{"compound": "Zn3S2Se", "space_group": "P3m1, no. 156", "system": "-1.5% isotropic strain within the (0001) plane", "method": "PBEsol", "atomic volume [Å³/atom]": 19.9}
{"compound": "MgY2F8", "space_group": "C2/m", "system": "+3% uniaxial strain along [010]", "method": "r2SCAN", "remark": "without LO-TO splitting", "highest Γ-point phonon frequency [cm-1]": 613}
{"compound": "rhombohedral arsenic", "system": "ε_[11-20] = -1%, uniaxial", "method": "HISS", "theoretical energy gap [eV]": 0.00, "experiment": "unstrained As (amorphous): band gap 1.18 eV (300 K)"}
{"compound": "RbO3Cl", "space_group": "P2_1/m, no. 11", "method": "PBEsol", "atomic volume [Å³/atom]": 19.3, "experiment": "RbO3Cl (R3m): volume 17.51 Å³/atom (diffraction)"}
{"compound": "Ta3AlC2", "space_group": "P6_3/mmc, no. 194", "system": "ε_[1-100] = +1%, uniaxial", "method": "HSE06", "electronic DOS in a window of about ±0.4 eV centered on the Fermi energy [states/eV per atom]": 0.129, "ΔE vs. the undeformed cell [meV/atom]": 1.810, "uniaxial stress (tension positive) [GPa]": 4.316}
{"compound": "barium diselenide", "space_group": "I4/mcm, no. 140", "system": "keeping the CaSe2 lattice", "method": "HSE06", "remark": "doubtful: two programs disagree under PBEsol", "theoretical energy gap [eV]": 1.72}
{"compound": "CaZnAl", "space_group": "C2/m", "method": "r2SCAN", "length of lattice vector a [angstrom]": 10.56, "lattice constant b [angstrom]": 4.491, "cell length c [angstrom]": 7.321, "ρ [g cm⁻³]": 3.409, "mean nearest-neighbor separation [angstrom]": 2.778, "lattice angle β of the conventional cell [deg]": 132.0}
{"compound": "PdCuIn2", "space_group": "Fm-3m, no. 225", "method": "HSE06", "B_0 [GPa]": 105}
{"compound": "zinc metasilicate", "space_group": "R3c, no. 161", "method": "HSE06", "theoretical energy gap [eV]": 5.79}
{"compound": "wurtzite AlN", "space_group": "P63mc", "system": "-1.5% biaxial strain in the (11-20) plane", "method": "r2SCAN", "atomic volume [Å³/atom]": 10.2, "experiment": "unstrained AlN (P63mc): volume 10.43 Å³/atom (diffraction)"}
{"compound": "PNS", "space_group": "I2_12_12_1, no. 24", "method": "r2SCAN", "ρ [g cm⁻³]": 2.468, "mean nearest-neighbor separation [angstrom]": 1.761, "length of lattice vector a [angstrom]": 4.792, "lattice constant b [angstrom]": 5.446, "cell length c [angstrom]": 7.944, "mean distance between the sulfur site and the 2 closest atoms [angstrom]": 2.097}
{"compound": "L12 Mn3Ge", "method": "optB86b-vdW", "electronic DOS in a window of about ±0.2 eV centered on the Fermi energy [states/eV per atom]": 1.175, "mean Fermi velocity ⟨v_F⟩ [10⁵ m/s]": 1.815, "spin polarisation in the vicinity of the Fermi level [%]": 58.66, "largest single-site spin moment (m_max) [μB]": 1.681, "experiment": "ordered moment 0.87 μB (powder, for Mn, saturation magnetisation per Mn)"}